- FeSi-type RuSi (space group P2$_1$3, no. 198): r2SCAN magnetization M 0.00 μB/atom
- CoSbTe (space group P2$_1$3, no. 198): HSE06 theoretical min. direct gap 0.91 eV
- NaBiS$_2$ (space group C2/c, no. 15), (001) face: r2SCAN specific surface energy 0.29 J/m2
- HfN (space group P6$_3$/mmc, no. 194): r2SCAN electron-phonon resistivity at 300 K 31.5 uOhm cm; vs measured: HfN (Fm-3m): resistivity 32 μΩ cm (300 K)
- GaAl$_4$As$_5$ (space group R3m, no. 160), temperature: 300: r2SCAN r2SCAN BTE lattice thermal conductivity along c at 300 K 28.64 W/(m K)
- ScGaAl$_2$O$_6$ (space group Pna2$_1$, no. 33): r2SCAN, averaged at 300 K, over all directions mean hole effective mass m$_h$* 4.60 mₑ
- Hf$_3$TiO$_8$ (space group I$\bar{4}$2m, no. 121), (001) face: r2SCAN specific surface energy 1.33 J/m2
- chalcopyrite LiInTe$_2$ (space group I$\bar{4}$2d, no. 122): r2SCAN formation energy from the elements -0.78 eV atom⁻¹
- Ba$_2$SnO$_2$S$_2$ (space group I4/mmm, no. 139): r2SCAN+rVV10 magnetization M 0.00 μB/atom
- GaAl$_3$O$_6$ (space group Pna2$_1$, no. 33): HSE06 theoretical band gap 5.93 eV; vs measured: GaAl3O6 (alloy, R-3c): band gap 7.88 eV (film, XPS energy-loss onset)
- BeVF$_4$ (space group Cmcm, no. 63), (110) face: r2SCAN+rVV10 specific surface energy 0.70 J/m2
- VRuP (space group F$\bar{4}$3m, no. 216), temperature: 300: Boltzmann equation in PET-MAD, on a structure that the potential relaxed and DFT didn't MLIP-BTE fraction of phonon thermal conductivity arising from intermode tunneling at 300 K 0.00 %, relative contribution of four-phonon processes to the scattering of heat-carrying modes at 300 K, from the Boltzmann transport equation with a machine-learned potential 5.0 %, MLIP-BTE mean free path Λ$_{50}$ at 50% thermal conductivity accumulation at 300 K 56.4 nm, lattice contribution to the a-axis thermal conductivity at 300 K (MLFF + BTE) 48.94 W/(m K), κ$_L$ along b at 300 K (BTE, MLIP) 48.94 W/(m K), lattice thermal conductivity κ$_L$ in the c direction at 300 K from the phonon BTE with a machine learning interatomic potential 48.94 W/(m K)
- MgHgSn$_2$P$_4$ (space group I$\bar{4}$, no. 82): strained cells' levels (r2SCAN, without spin-orbit coupling) conduction-band deformation potential 5.4 eV
- Pd$_4$ZnAl$_3$ (space group P4/mmm, no. 123), (104) face: r2SCAN workfunction 4.82 eV
- CsCdTe$_2$ (space group P2$_1$/c, no. 14): HSE06 theoretical band gap 0.00 eV
- MgPo$_2$ (space group Pnnm, no. 58): r2SCAN rigidity modulus 15 GPa, modulus of elasticity 38 GPa
- 2H-CuInO2 (space group P63/mmc), temperature: 300, grain: 50: r2SCAN+U largest eigenvalue of κ$_{lat}$ (r2SCAN+U, phonon BTE, T = 300 K) 40.55 W/(m K), κ$_l$,avg (300 K, isotopically pure, BTE, r²SCAN+U) 31.88 W/(m K), 4-phonon to total scattering rate ratio τ$_{4ph}$⁻¹/τ$_{tot}$⁻¹ for heat-carrying modes (phonon BTE, r2SCAN+U, 300 K) 9.0 %, thermal-conductivity-weighted median phonon mean free path Λ$_{50}$ at 300 K (Boltzmann transport, r2SCAN with Hubbard U) 187.4 nm, lattice thermal conductivity along the a axis at 300 K from the Boltzmann transport equation with r2SCAN+U 26.43 W/(m K), r2SCAN+U phonon thermal conductivity in the b direction at 300 K from the Boltzmann transport equation 26.43 W/(m K)
- Sr2NbO4 (space group I4/mmm), wavelength: 633, thickness: 10: PBEsol color coordinate a* 3, b* value -6, chroma C* 7, flat-surface absorptance averaged over the solar spectrum 66 %, visible light transmittance of a film 10 nm thick 92 %, hyperbolic bandwidth 0.53 eV
- ThAlGa3BaN6 (space group P1): an optimally tuned hybrid (PBE-based, with a spin-orbit correction) theoretical optimally tuned hybrid-functional separation between the lowest direct gap and the fundamental gap 0.08 eV
- CsRbZnPb (space group Pnma), (100) surface: r2SCAN specific surface energy 0.17 J/m2
- MgHg$_4$Cd$_3$ (space group I4/mmm, no. 139): r2SCAN, from the Fermi surface average plasma frequency ω$_p$ 8.05 eV
- RbKGa2O4 (space group Pbca): HSE06 theoretical min. direct gap 4.86 eV
- HgTiSe$_2$ (space group P$\bar{3}$m1, no. 164): r2SCAN+rVV10 ρ 6.92 g/cm³, E$_{hull}$ (compound itself excluded from the hull) 40 meV per atom, cohesive energy 3.70 eV atom⁻¹, density of states at the Fermi level 0.26 per eV per atom
- CSe2 (space group I-42d): r2SCAN+rVV10 rigidity modulus 35 GPa, modulus of elasticity 86 GPa
- CrNi (space group P4/mmm): r2SCAN fully quasi-harmonic mean linear thermal expansivity at T = 300 K computed with r2SCAN 12.4 10⁻⁶/K, percentage of the positive CTE contribution offset by negative-Grüneisen modes at 300 K (r2SCAN) 0.00 %
- AgGa$_3$As$_2$S$_2$ (space group P$\bar{4}$m2, no. 115): HSE06 theoretical band gap 1.18 eV
- cinnabar-type HgSe (space group P3221), (10-10) surface: r2SCAN+rVV10 specific surface energy 0.32 J/m2
- Mg$_2$Fe$_3$Si$_3$N$_8$ (space group P1, no. 1): r2SCAN K$_0$ 186 GPa
- Ca$_2$SnGeTe$_4$ (space group Cm, no. 8), start: r²SCAN, carriers: holes: G0W0 from r2SCAN, with spin-orbit coupling where it matters, averaged at 300 K, over all directions G₀W₀ mean hole effective mass m$_h$* 0.15 mₑ
- GeSi2 (space group I-4m2): r2SCAN ε$_∞$ (r2SCAN) 12.46
- Sr$_3$Ta$_2$O$_8$ (space group C2/c, no. 15): Boltzmann equation in r2SCAN fractional contribution of intermode tunnelling to κ$_{ph}$ at T = 300 K from the phonon Boltzmann equation in r2SCAN 10.12 %, lattice thermal conductivity anisotropy ratio κ$_{max}$/κ$_{min}$ at 300 K (BTE, r2SCAN) 1.25, worst-direction phonon thermal conductivity k$_{ph}$ at 300 K (Boltzmann transport, r2SCAN) 3.58 W/(m K), r2SCAN BTE mode-averaged phonon linewidth normalized by frequency at 300 K 2.52 %, average lattice thermal conductivity at 300 K (r2SCAN) 4 W/(m K)
- In$_5$GaO$_8$ (space group F$\bar{4}$3m, no. 216): r2SCAN+rVV10 ρ 6.81 g/cm³, E$_{hull}$ (compound itself excluded from the hull) 175 meV per atom, cohesive energy 4.48 eV atom⁻¹, density of states at the Fermi level 0.18 per eV per atom